Calculated properties

Crystal  Space group  Functional  Mean atomic volume [Å3/atom]  experimental value
InAlNSb  P3m1, #156  GGA-PBEsol  21.4  -
Ta2Ru  I4/mmm, #139  PET-MAD-S 1.6 (machine-learned potential)  16.5  -
Ni3AuSb8  R-3, #148  GGA-PBEsol  21.0  -
ScPtAg  P21/m, #11  GGA-PBEsol  17.5  -
TiS  I41md, #109  GGA-PBEsol  14.3  TiS (R-3m): volume = 14.86 Å³/atom (diffraction)
Co3NiSe2S6  C2/m  r2SCAN+rVV10  15.8  -
A15 V3Ir  -  GGA-PBEsol  13.2  volume = 13.70 Å³/atom (diffraction)
LaPtAs  P-6m2  GGA-PBEsol  21.9  -
Ag4Al3GaTe8  Cm, #8  GGA-PBEsol  30.2  -
Sc8Pt6SnGe  Fmm2, #42  r2SCAN meta-GGA  19.3  -
Hf4Mn3Ir  Pmmm, #47  SevenNet-0 (machine-learned potential)  16.0  -
La2CrAl3  P63/mmc, #194  MACE-MPA-0 (machine-learned potential)  22.1  -